First-principles data

* TaAsBr [R3m, rhombohedral], sheet, 1 layer: PBE+D3(BJ) computed electronic band gap 0.00 eV
* In<sub>5</sub>GaTe<sub>4</sub>Se<sub>2</sub>, sheet: SCAN E<sub>vac</sub> − E<sub>CBM</sub> 3.78 eV
* Ga<sub>5</sub>AlN<sub>6</sub> (10-10) surface [P31m, trigonal], 14.4 Å film: PBE0@PBE computed direct band gap 3.899 eV
* ZnO: PBEsol unit-cell edge length a 3.232 Å, lattice constant c 5.217 Å, ρ 5.727 g/cm³, nearest-neighbor distance averaged over all atoms 1.970 Å, minimum interatomic distance 1.970 Å; vs experiment: a = 3.252, c = 5.203 Å, density 5.68 g/cm³ (hexagonal (6mm), single crystal)
* Li<sub>2</sub>Sb<sub>2</sub>Se<sub>3</sub>S [P1, triclinic]: PET-OMat-S (machine-learned potential) (remark: doubtful: the cell and its end members may not have kept one structure) energy relative to the composition-weighted average of LiSbS<sub>2</sub> and LiSbSe<sub>2</sub> in their C2/c forms -4.855 meV per atom
* marcasite-type OsP<sub>2</sub> (010) surface [Pnnm, orthorhombic], 14.7 Å film: LDA (remark: doubtful: it includes the strain energy of another functional's geometry) E<sub>surf</sub> 2.29 J m-2
* HgZnSeTe (11-20) surface [R3m, rhombohedral], 6.5 Å film: r2SCAN computed direct band gap 1.290 eV
* CuAl<sub>2</sub> (010) surface [Cmmm, orthorhombic], 17.4 Å film: PW91 electronic density of states near the Fermi level (within about 0.2 eV) 0.340 states/eV per atom
* PdWO<sub>4</sub> [Cmmm, orthorhombic], sheet, 1 layer: rev-vdW-DF2 nearest-neighbor distance averaged over all atoms 1.949 Å, thickness d from the bottommost to the topmost atom 2.503 Å, unit-cell edge length a 2.976 Å, cell length b 6.537 Å
* rutile GeO<sub>2</sub> (001) surface, 7.3 Å film: PBE E<sub>vac</sub> − E<sub>CBM</sub> 6.60 eV
* LiZnN, (110) film, about 10 Å thick: HSE06@PBE computed electronic band gap 1.49 eV
* CSi3 [R3m], (11-20) surface, 6.8 Å film: PBE computed electronic band gap 0.00 eV
* LiAg (10-10) surface [P6<sub>3</sub>/mmc, hexagonal], 12.7 Å film: PW91 E<sub>surf</sub> 0.76 J m-2
* CuGaS<sub>2</sub> (100) surface [Pmn2<sub>1</sub>, orthorhombic], 5.7 Å film: PBE computed direct band gap 0.995 eV; vs experiment: bulk CuGaS2 (I-42d): band gap 2.47 eV (295 K, E0(A) transition)
* W<sub>2</sub>MoGe<sub>2</sub>Si<sub>4</sub> (010) surface [Imm2, orthorhombic], 19.6 Å film: WC electronic density of states near the Fermi level (within about 0.2 eV) 0.398 states/eV per atom
* PbSnSTe [R3m, rhombohedral]: SCAN (remark: doubtful: it includes the strain energy of another functional's geometry) E<sub>f</sub> -0.38 eV atom⁻¹
* YSc3InN5 [Imm2]: PBEsol unit-cell edge length a 3.251 Å, cell length b 4.622 Å, lattice constant c 16.14 Å, ρ 5.596 g/cm³, nearest-neighbor distance averaged over all atoms 2.254 Å, minimum interatomic distance 2.191 Å
* MoB<sub>2</sub> (10-10) surface [P6<sub>3</sub>/mmc, hexagonal], 5.0 Å film: PBEsol E<sub>surf</sub> 2.80 J m-2
* monoclinic In<sub>2</sub>Ge<sub>2</sub>O<sub>7</sub>, Pb<sub>In</sub>, 1 in 6: PBE computed maximum bandgap in the neighbourhood of the Fermi energy 1.224 eV, computed energy gap between occupied and unoccupied states 0.000 eV; vs experiment: undoped In2Ge2O7 (C2/m): band gap 4.43 eV
* TaWS<sub>2</sub>Se<sub>2</sub> [P3m1, trigonal], I<sub>Se</sub> (next to 3 W), 1 in 8: PET-OMat-S (machine-learned potential) (remark: doubtful: it includes the strain energy of another functional's geometry) energy of substitution 1.56 eV
* Ta3Nb2C5 [C2/m], neutral Nb vacancy, 30-atom cell: PBE electronic density of states near the Fermi level (within about 0.4 eV) 0.269 states/eV per atom
* Pd<sub>2</sub>Ga (001) surface [Pnma, orthorhombic], 7.8 Å film: PET-OMAD-S (machine-learned potential) E<sub>surf</sub> 1.61 J m-2
* ZnCd<sub>3</sub>S<sub>4</sub> [P-43m, cubic]: MACE-MPA-0 (machine-learned potential) E<sub>f</sub> -0.68 eV atom⁻¹
* 3R-MoS<sub>2</sub>, sheet, 3 layers: LDA (remark: doubtful) ionisation energy 5.25 eV; vs experiment: MoS2 (2H monolayer, P63/mmc): ionisation energy 6.02 eV (monolayer, UPS)
* half-Heusler VFeSb (110) surface, 4.0 Å film: PBEsol (remark: doubtful) E<sub>surf</sub> 1.99 J m-2
* beta-SbO<sub>2</sub> (100) surface, 8.7 Å film: r2SCAN electron work function 5.33 eV
* GeSiN<sub>2</sub>O (010) surface [Cm, monoclinic], 4.5 Å film: PBEsol E<sub>surf</sub> 2.14 J m-2
* Ga<sub>2</sub>CO (11-20) surface [P3m1, trigonal], 10.0 Å film: PBE+D3(BJ) computed electronic band gap 0.00 eV
* WReS<sub>4</sub> [C2/m, monoclinic]: r2SCAN+D3(BJ) unit-cell edge length a 25.19 Å, cell length b 3.160 Å, lattice constant c 5.494 Å, ρ 7.749 g/cm³, nearest-neighbor distance averaged over all atoms 2.385 Å, ∠(a, c) of the conventional cell 102.4 °
* LiFeP [P4/nmm, tetragonal], Cl<sub>P</sub>, 1 in 8: LDA (remark: doubtful: it includes the strain energy of another functional's geometry) energy of substitution 1.06 eV
* TiTaRu<sub>2</sub> [P4/mmm, tetragonal]: PBEsol E<sub>f</sub> -0.52 eV atom⁻¹
* HfSTe [P-6m2], neutral Te vacancy, 24-atom cell: PBE+D3(BJ) electronic density of states near the Fermi level (within about 0.4 eV) 0.561 states/eV per atom